KInSe2 [C2/c, monoclinic]
functional: HSEsol
lattice constant a: 11.420 angstrom
cell length b: 11.424 angstrom
unit-cell parameter c: 15.562 angstrom
β: 99.80 deg

B1 GdN
functional: r2SCAN+D4
lattice constant a: 4.959 angstrom
experiment: a = 4.98 Å (rocksalt)

RbBiGeS4 [P21/c, monoclinic]
functional: r²SCAN
lattice constant a: 6.667 angstrom
cell length b: 6.919 angstrom
unit-cell parameter c: 18.107 angstrom
β: 108.02 deg

MnGeO3 [Pbca, orthorhombic]
functional: r2SCAN0
lattice constant a: 5.448 angstrom
cell length b: 19.205 angstrom
unit-cell parameter c: 9.228 angstrom
experiment: a = 5.437, b = 19.245, c = 9.228 Å (diffraction, on the paper's own axes)

CoPt3 [Pm-3m]
functional: r2SCAN+D4
lattice constant a: 3.860 angstrom
experiment: a = 3.831 Å (Cu3Au (L1_2) type, ordered at 700 C)

Ni2VGa [Fm-3m]
functional: optB88-vdW
lattice constant a: 5.794 angstrom
experiment: a = 5.806 Å (diffraction)

phenacite-type Li2MoO4
functional: MS2
lattice constant a: 14.299 angstrom
unit-cell parameter c: 9.521 angstrom
experiment: a = 14.338, c = 9.588 Å

calcite-type VBO3
functional: r2SCAN+D4
lattice constant a: 4.612 angstrom
unit-cell parameter c: 14.468 angstrom
experiment: a = 4.573, c = 14.32 Å (diffraction)

NbS2Cl2 [C2/m]
functional: r2SCAN+D4
lattice constant a: 6.277 angstrom
cell length b: 11.117 angstrom
unit-cell parameter c: 6.753 angstrom
β: 110.88 deg
experiment: a = 6.278, b = 11.091, c = 6.693 Å (crystal structure determination, on the paper's own axes)

seligmannite PbCuAsS3
functional: B3LYP
lattice constant a: 7.754 angstrom
cell length b: 8.538 angstrom
unit-cell parameter c: 9.409 angstrom
experiment: a = 7.636, b = 8.081, c = 8.747 Å (diffraction, on the paper's own axes)

Na2IrO3 [C2/m, monoclinic]
functional: AM05
lattice constant a: 5.479 angstrom
cell length b: 9.464 angstrom
unit-cell parameter c: 5.598 angstrom
β: 109.49 deg
experiment: a = 5.427, b = 9.395, c = 5.614 Å (monoclinic honeycomb, single crystal, x-ray diffraction, on the paper's own axes)

CoGa2O4 [Imma]
functional: r2SCANh
lattice constant a: 5.765 angstrom
cell length b: 5.909 angstrom
unit-cell parameter c: 8.334 angstrom

gamma-Ag2WO4 [Fd-3m, cubic]
functional: PBE+U
lattice constant a: 9.497 angstrom
experiment: a = 9.335 Å (powder X-ray diffraction)

C14 YOs2 [P63/mmc]
functional: r2SCAN+D4
lattice constant a: 5.261 angstrom
unit-cell parameter c: 8.894 angstrom
experiment: a = 5.307, c = 8.786 Å (MgZn2 type (C14))

L12 Cu3Au [Pm-3m, cubic]
functional: vdW-DF2
lattice constant a: 3.923 angstrom
experiment: a = 3.76 Å (Cu3Au type (L1_2))

CaTiSiO5 [C2/c, monoclinic]
functional: r2SCAN+rVV10
lattice constant a: 6.539 angstrom
cell length b: 8.684 angstrom
unit-cell parameter c: 7.007 angstrom
β: 113.64 deg

EuB6 [Pm-3m, cubic]
functional: PBE0
lattice constant a: 4.167 angstrom
experiment: a = 4.179 Å (polycrystal)

Ru2Si3 [Pbcn]
functional: rev-vdW-DF2
lattice constant a: 11.109 angstrom
cell length b: 8.987 angstrom
unit-cell parameter c: 5.559 angstrom
experiment: a = 10.991, b = 8.905, c = 5.495 Å (diffraction, on the paper's own axes)

ZrPt [Cmcm, orthorhombic]
functional: GGA-PBEsol
lattice constant a: 3.399 angstrom
cell length b: 10.302 angstrom
unit-cell parameter c: 4.269 angstrom

YNiAl [P-62m, hexagonal]
functional: rev-vdW-DF2
lattice constant a: 6.923 angstrom
unit-cell parameter c: 3.897 angstrom
experiment: a = 7.045, c = 3.845 Å (hexagonal ZrNiAl type, 300 K, powder XRD)

Yb [Fm-3m, cubic]
functional: BEEF-vdW
lattice constant a: 5.281 angstrom
experiment: a = 5.46 Å (fcc, 298 K)

lacunar spinel GaMo4S8 [F-43m, cubic]
functional: GGA-PBE
lattice constant a: 9.818 angstrom
experiment: a = 9.73 Å (single crystal, X-ray diffraction)

GdPt [Pnma, orthorhombic]
functional: r2SCAN+D3
lattice constant a: 7.105 angstrom
cell length b: 4.477 angstrom
unit-cell parameter c: 5.581 angstrom
experiment: a = 7.088, b = 4.499, c = 5.591 Å (polycrystal, diffraction, on the paper's own axes)

antifluorite Na2O
functional: LAK
lattice constant a: 5.472 angstrom
experiment: a = 5.55 Å (295 K)